Calculated properties

Calculations on Pb₄CI₄ in I4/mmm with PET-MAD-S 1.6 (machine-learned potential) (remark: without LO-TO splitting) yield a top optical phonon of 312 cm-1.

With DFT (LDA), we obtain for Ta₂NbMoP₄ in Pmm2 (remark: doubtful: it includes the strain energy of another functional's geometry) an energy of formation of -0.97 eV/atom.

Calculations on NiTi in P2₁/m ((010) plane strained biaxially by -4.5%, remaining dimensions unchanged) with DFT (PBE) (remark: without LO-TO splitting) yield a top optical phonon of 297 cm-1.

Calculations on CaF2-type PtAl₂ (ε_biax = -1% in the (001) plane) with RPBE yield a volume of 17.9 Å³/atom. When unstrained PtAl2 (Fm-3m) is measured, the volume is 17.20 Å³/atom (diffraction).